Net moment, by material and method

GaV4S8 (R3m): calculated: DFT (PBE) 0 μB/atom | lab: 0.0669 μB/atom (at 1.8 K, by magnetisation measurements, on a single crystal); 0.06154 μB (saturation moment per atom, single crystal, SQUID magnetization at 1 T along cubic <111>); 0.05538 μB (saturation moment per atom, 4.2 K, magnetization at 6 T); 0.06462 μB (saturation moment per atom, rhombohedral distorted lacunar spinel, 1.5 K, powder neutron diffraction)
orthorhombic GdTiO3: calculated: hybrid DFT (HSE06) 1.2 μB/atom; r2SCAN+rVV10 1.2 μB/atom; DFT (r2SCAN) 1.2 μB/atom; DFT (PBE) 1.2 μB/atom; r2SCAN+U 1.2 μB/atom | lab: 1.2 μB/atom (by magnetometry, on a single crystal)
VAu4 (I4/m): calculated: DFT (LDA) 0.349 μB/atom; rSCAN 0.453 μB/atom; DFT (PBE) 0 μB/atom; DFT (PBEsol) 0.364 μB/atom; DFT (r2SCAN) 0 μB/atom | lab: 0.184 μB (saturation moment per atom, Ni4Mo type); 0.2013 μB (saturation moment per atom, pulsed-field magnetization); 0.2 μB (saturation moment per atom, approximate, one of several experimental values)
MnAu4 (I4/m): calculated: DFT (r2SCAN) 0.87 μB/atom; hybrid DFT (HSE06) 0.897 μB/atom; LDA (VWN) 0.816 μB/atom; DFT (LDA) 0.805 μB/atom; DFT (PBEsol) 0.814 μB/atom | lab: 0.83 μB (saturation moment per atom, macroscopic magnetization)
URhGa (P-62m): calculated: N12 0.638 μB/atom; LDA+SOC 0.389 μB/atom; DFT (LDA) 0.52 μB/atom; DFT (PBEsol) 0.575 μB/atom; DFT (r2SCAN) 0 μB/atom | lab: 0.39 μB (saturation moment per atom, 1.8 K, spontaneous magnetisation along c); 0.13 μB (saturation moment per atom, Fe2P type, polycrystal, 4.2 K, spontaneous moment)
GdCo12B6 (R-3m): calculated: DFT (r2SCAN) 0.134 μB/atom; PBE+U 0 μB/atom | lab: 0.0884 μB (saturation moment per atom, 17 K, at 10 T); 0.0789 μB (saturation moment per atom, SrNi12B6 type, 77 K)
inverse Heusler Fe2NiSi: calculated: DFT (r2SCAN) 1.357 μB/atom; DFT (PBE) 1.188 μB/atom; DFT (LDA) 1.03 μB/atom; hybrid DFT (HSE06) 1.5 μB/atom; DFT (PBEsol) 1.118 μB/atom | lab: 1.025 μB (saturation moment per atom, inverse Heusler, Hg2CuTi type, SQUID magnetometry)
LaMn2Ge2 (I4/mmm): calculated: DFT (r2SCAN) 0 μB/atom; DFT (PBEsol) 0.766 μB/atom; DFT (PBE) 0.809 μB/atom; AM05 0.755 μB/atom; DFT (LDA) 0.71 μB/atom | lab: 0.62 μB (saturation moment per atom, single crystal, 0 K, magnetization); 0.6 μB (saturation moment per atom, ThCr2Si2 type, powder, 4.2 K, at 20 kOe, Faraday method)
ilmenite-type NiMnO3: calculated: PBE+U 0.2 μB/atom; DFT (r2SCAN) 0.2 μB/atom | lab: 0.088 μB (saturation moment per atom, 298 K, room temperature, not ground state)
MnNi3 (Pm-3m): calculated: DFT (LDA) 1.027 μB/atom; RPBE 1.12 μB/atom; DFT (PBE) 1.095 μB/atom; LAK 1.376 μB/atom; optB88-vdW 1.181 μB/atom | lab: 1.015 μB (saturation moment per atom, ordered, annealed 3 weeks at 470 C, extrapolated to infinite field and 0 K, specific magnetization); 1.1 μB (saturation moment per atom, Cu3Au type, 0 K, ordered)
GdFe2 (Fd-3m): calculated: DFT (PBEsol) 1.367 μB/atom | lab: 1.2 μB (saturation moment per atom, C15 Laves (MgCu2 type))
antiperovskite Fe3ZnN: calculated: revPBE 1.218 μB/atom; DFT (r2SCAN) 1.413 μB/atom; DFT (PBEsol) 0.9 μB/atom | lab: 0.9576 μB (saturation moment per atom, 5 K, magnetometry)
MnP (Pnma): calculated: WC 0.642 μB/atom; DFT (PBEsol) 0.619 μB/atom; DFT (r2SCAN) 0.756 μB/atom; DFT (PBE) 0.683 μB/atom; DFT (LDA) 0.59 μB/atom | lab: 0.65 μB (saturation moment per atom, saturation moment per Mn atom); 0.645 μB/atom (roughly, in the ferromagnetic phase, which becomes helical below 50 K); 0.6 μB (saturation moment per atom, low-temperature saturation value)
Mn5B2P (I4/mcm): calculated: DFT (PBE) 1.005 μB/atom; DFT (r2SCAN) 1.315 μB/atom | lab: 0.6675 μB (saturation moment per atom, polycrystal, 5 K, SQUID magnetometry)
CePd2Si (Pnma): calculated: DFT (r2SCAN) 0 μB/atom | lab: 0.275 μB (saturation moment per atom, Fe3C type)
Ba3CoSb2O9 (P63/mmc): calculated: r2SCAN+U 0 μB/atom; PBE+U 0.2 μB/atom; DFT (r2SCAN) 0.2 μB/atom | lab: 0.1287 μB (saturation moment per atom, single crystal, in a saturating field, in the basal plane, 1.3 K, pulsed-field magnetization above the 31.9 T saturation field); 0.1293 μB (saturation moment per atom, single crystal, in a saturating field, along c, 1.3 K, pulsed-field magnetization above the 32.8 T saturation field)